First-principles data

- InNa₃Cl₆ (P3̄1c, #163): hybrid DFT (HSE06) computed direct gap Eg^dir 5.40 eV
- NdBa₂SbO₆ (R3̄, #148): hybrid DFT (HSE06) (remark: 4f levels left out) computed direct gap Eg^dir 5.81 eV
- Ag2InGaTe4 (I-4): hybrid DFT (HSE06) computed direct gap Eg^dir 1.12 eV; vs measured: AgGa0.5In0.5Te2 (alloy, I-42d): band gap 1.12 eV (film, 295 K, optical absorption edge)
- NbO(PO4) (P4/n): hybrid DFT (HSE06) computed direct gap Eg^dir 5.20 eV, computed electronic band gap Eg with SOC included 4.96 eV
- CaLiAs (Pnma, #62): hybrid DFT (HSE06) computed direct gap Eg^dir 1.84 eV
- Mg₃TeSe₂ (Cc, #9): r²SCAN+rVV10 computed direct gap Eg^dir 2.95 eV
- HgMg₂Te₃ (Cc, #9): hybrid DFT (HSE06) computed direct gap Eg^dir 2.07 eV
- ThCu₂Na₂Te₄ (C2/m, #12): hybrid DFT (HSE06) computed direct gap Eg^dir 0.85 eV
- ZnAlSiSb3 (Cm): hybrid DFT (HSE06) computed direct gap Eg^dir 0.71 eV, computed electronic band gap Eg with SOC included 0.29 eV
- MoSeS (P-3m1): hybrid DFT (HSE06) computed direct gap Eg^dir 1.96 eV
- Ga₂Zn₃CdAg₂S₈ (P1, #1): hybrid DFT (HSE06) computed direct gap Eg^dir 2.63 eV, computed electronic band gap Eg with SOC included 2.62 eV, density 4.44 g/cm3, energy relative to the most stable decomposition products 7 meV atom⁻¹
- BiOS (Cmce, #64): hybrid DFT (HSE06) computed direct gap Eg^dir 1.43 eV, computed electronic band gap Eg with SOC included 0.47 eV